In experiments on HgCr2Se4 (Fd-3m), the Debye temperature is 540 K (spinel, high temperature range). SCAN gives HgCr2Se4 (mercury chromium selenide) (Fd-3m, #227) a longitudinal wave velocity v_l of 4.13 km/s, a transverse acoustic velocity of 2.09 km/s and a Debye temperature of 245 K.
As measured, Ge (Fd-3m) has a longitudinal speed of sound of 5400 m/s, a transverse speed of sound of 3.2 km/s (cubic) and a Debye temperature of 366 K (cubic, 300 K). rev-vdW-DF2 predicts that Ge (germanium) has a longitudinal wave velocity v_l of 4.89 km/s, a transverse acoustic velocity of 3.00 km/s and a Debye temperature of 342 K.
Experiment gives Ca (Fm-3m) a longitudinal speed of sound of 4.39 km/s, a transverse speed of sound of 2210 m/s (α (Cu type, fcc)) and a Debye temperature of 230 K (fcc, low-temperature value). optB86b-vdW predicts that fcc calcium has a longitudinal wave velocity v_l of 4.10 km/s, a transverse acoustic velocity of 2.16 km/s and a Debye temperature of 205 K.
Experiment gives CdSnAs2 (I-42d) a transverse speed of sound of 2.06 km/s and a Debye temperature of 228 K (chalcopyrite, ceramic, calorimetric, heat capacity). LAK predicts that chalcopyrite CdSnAs2 (I-42d) has a longitudinal wave velocity v_l of 4.00 km/s, a transverse acoustic velocity of 2.23 km/s and a Debye temperature of 236 K.
As measured, KBr (Fm-3m) has a longitudinal speed of sound of 3.075 km/s (isotropic speed), a transverse speed of sound of 1.695 km/s (isotropic speed) and a Debye temperature of 177 K (calorimetric, low-temperature limit). optB88-vdW predicts that rock-salt potassium bromide (Fm-3m, #225) has a longitudinal wave velocity v_l of 3.21 km/s, a transverse acoustic velocity of 1.78 km/s and a Debye temperature of 171 K.
In experiments on InN (P63mc), the Debye temperature is 660 K (wurtzite, calorimetric, calorimetry). SCAN gives InN (indium nitride) a longitudinal wave velocity v_l of 5.61 km/s, a transverse acoustic velocity of 2.88 km/s and a Debye temperature of 385 K.
When Nb2CAs (P63/mmc) is measured, the Debye temperature is 520 K (211 MAX phase, calorimetric). r2SCAN+rVV10 predicts that Nb2CAs MAX phase has a longitudinal wave velocity v_l of 7.08 km/s, a transverse acoustic velocity of 4.09 km/s and a Debye temperature of 554 K.
Experimentally, SnO2 (P42/mnm) has a longitudinal speed of sound of 6.91 km/s (rutile, polycrystal), a transverse speed of sound of 3.4 km/s (cassiterite, mean value for mineral) and a Debye temperature of 563 K (rutile). LDA predicts that tetragonal rutile tin dioxide has a longitudinal wave velocity v_l of 6.87 km/s, a transverse acoustic velocity of 3.63 km/s and a Debye temperature of 515 K.
Measurements on Ag (Fm-3m) find a longitudinal speed of sound of 3.646 km/s (298 K, quasi-isotropic), a transverse speed of sound of 1.61 km/s (polycrystal, 295 K) and a Debye temperature of 215 K (fcc, 298 K). revTPSS gives Ag (silver) a longitudinal wave velocity v_l of 4.04 km/s, a transverse acoustic velocity of 1.91 km/s and a Debye temperature of 246 K.
In experiments on La3Te4 (I-43d), the Debye temperature is 205 K (calorimetric, low-temperature heat capacity). revPBE predicts that La3Te4 (I-43d) has a longitudinal wave velocity v_l of 3.36 km/s, a transverse acoustic velocity of 1.74 km/s and a Debye temperature of 180 K.
Experiment gives NaBrO3 (P213) a longitudinal speed of sound of 3.954 km/s (cubic, single crystal, 298 K, Hill average of single-crystal constants, adiabatic, ultrasonic pulse), a transverse speed of sound of 2.236 km/s (cubic, single crystal, 300 K, Hill average of single-crystal constants, adiabatic, ultrasonic pulse) and a Debye temperature of 247 K. PBEsol predicts that NaBrO3 (sodium bromate) (P2_13, #198) has a longitudinal wave velocity v_l of 3.96 km/s, a transverse acoustic velocity of 2.30 km/s and a Debye temperature of 308 K.
In the lab, AgGaS2 (I-42d) shows a Debye temperature of 255 K. MS2 gives chalcopyrite silver gallium sulfide (I-42d, #122) a longitudinal wave velocity v_l of 4.40 km/s, a transverse acoustic velocity of 1.92 km/s and a Debye temperature of 229 K.